First-principles data

Formula  Symmetry  Functional  Result  expt.
CsSmGeSe4  P212121  rev-vdW-DF2  unit cell dimension a 6.721 angstrom; lattice parameter b 7.091 angstrom; c-axis lattice parameter 18.300 angstrom  a = 6.707, b = 7.067, c = 18.334 Å (298 K, diffraction, on the paper's own axes)
YbVO4  I41/amd  rVV10  unit cell dimension a 7.122 angstrom; c-axis lattice parameter 6.318 angstrom  a = 7.043, c = 6.247 Å
polydymite (Ni3S4)  -  r2SCAN0  unit cell dimension a 9.689 angstrom  a = 9.48 Å
PdPb2  I4/mcm  PBE  unit cell dimension a 7.028 angstrom; c-axis lattice parameter 5.920 angstrom  a = 6.865, c = 5.844 Å (C16)
YAG (Y3Al5O12)  -  vdW-DF3-opt2  unit cell dimension a 12.036 angstrom  a = 12 Å (cubic)
paramelaconite (Cu4O3)  -  r2SCAN+U  unit cell dimension a 5.789 angstrom; c-axis lattice parameter 9.942 angstrom  a = 5.837, c = 9.932 Å
rhombohedral TlBiTe2  R-3m  r2SCAN-L  unit cell dimension a 4.556 angstrom; c-axis lattice parameter 24.050 angstrom  a = 4.526, c = 23.12 Å (X-ray diffraction)
K2Mn(SO4)2·2H2O  P-1  vdW-DF3-opt2  unit cell dimension a 6.486 angstrom; lattice parameter b 7.258 angstrom; c-axis lattice parameter 10.700 angstrom; angle between the b and c axes 72.65 degrees; angle β between lattice vectors a and c 74.31 degrees; γ 70.18 degrees  -
GdIn3  Pm-3m  r2SCAN  unit cell dimension a 4.643 angstrom  a = 4.606 Å (powder, 297 K, X-ray diffraction)
α-Ta5Si3  -  revPBE  unit cell dimension a 6.580 angstrom; c-axis lattice parameter 11.973 angstrom  a = 9.88, c = 5.06 Å (β, W5Si3 type)
monoclinic Zn2MoO4(SeO3)  P21  SCAN  unit cell dimension a 5.138 angstrom; lattice parameter b 8.274 angstrom; c-axis lattice parameter 7.211 angstrom; angle β between lattice vectors a and c 98.71 degrees  -
orthorhombic Mn2SiO4  Pnma  optB88-vdW  unit cell dimension a 10.540 angstrom; lattice parameter b 6.268 angstrom; c-axis lattice parameter 4.919 angstrom  a = 10.6, b = 6.258, c = 4.903 Å (diffraction, on the paper's own axes)
trigonal CsTa3O6(SeO3)2  P-3m1  rVV10  unit cell dimension a 5.626 angstrom; c-axis lattice parameter 10.431 angstrom  a = 5.515, c = 10.571 Å (293 K, diffraction)
cotunnite-type CaH2  -  MS2  unit cell dimension a 5.884 angstrom; lattice parameter b 3.557 angstrom; c-axis lattice parameter 6.757 angstrom  a = 5.925, b = 3.581, c = 6.776 Å (diffraction, on the paper's own axes)
Heusler Co2TiAl  Fm-3m  PBE0  unit cell dimension a 5.876 angstrom  a = 5.85 Å (powder X-ray diffraction)
defect chalcopyrite ZnIn2Te4  -  HSE06  unit cell dimension a 6.213 angstrom; c-axis lattice parameter 12.479 angstrom  a = 6.122, c = 12.24 Å (defect chalcopyrite, 298 K)
orthorhombic Mo2BC  Cmcm  AM05  unit cell dimension a 3.071 angstrom; lattice parameter b 17.310 angstrom; c-axis lattice parameter 3.047 angstrom  -
Cs2HgSn3Se8  P212121  PBE+D3  unit cell dimension a 7.954 angstrom; lattice parameter b 12.554 angstrom; c-axis lattice parameter 18.543 angstrom  a = 7.92, b = 12.666, c = 18.538 Å (293 K, diffraction, on the paper's own axes)
orthorhombic Ba3GeS5  Pnma  revPBE  unit cell dimension a 12.370 angstrom; lattice parameter b 9.668 angstrom; c-axis lattice parameter 8.883 angstrom  a = 12.053, b = 9.55, c = 8.598 Å (296 K, diffraction, on the paper's own axes)
type-I clathrate Ba4Au3Ge20  -  r2SCAN+D4  unit cell dimension a 10.801 angstrom  a = 10.797 Å (clathrate type I, 298 K)
B19 TiPd  Pmma  HSE06+D3  unit cell dimension a 4.426 angstrom; lattice parameter b 2.770 angstrom; c-axis lattice parameter 4.781 angstrom  a = 4.55 Å (powder, X-ray diffraction, on the paper's own axes)
monoclinic K2AgIn3Se6  C2/c  vdW-DF2  unit cell dimension a 12.171 angstrom; lattice parameter b 12.156 angstrom; c-axis lattice parameter 21.991 angstrom; angle β between lattice vectors a and c 98.36 degrees  -
Mn5Si3-type Ti5Si3  -  rev-vdW-DF2  unit cell dimension a 7.443 angstrom; c-axis lattice parameter 5.099 angstrom  a = 7.47, c = 5.16 Å (D8_8, Mn5Si3 type)
orthorhombic ZrSi2  Cmcm  rev-vdW-DF2  unit cell dimension a 3.697 angstrom; lattice parameter b 14.777 angstrom; c-axis lattice parameter 3.673 angstrom  a = 3.697, b = 14.74, c = 3.666 Å (powder, Debye-Scherrer X-ray diffraction, on the paper's own axes)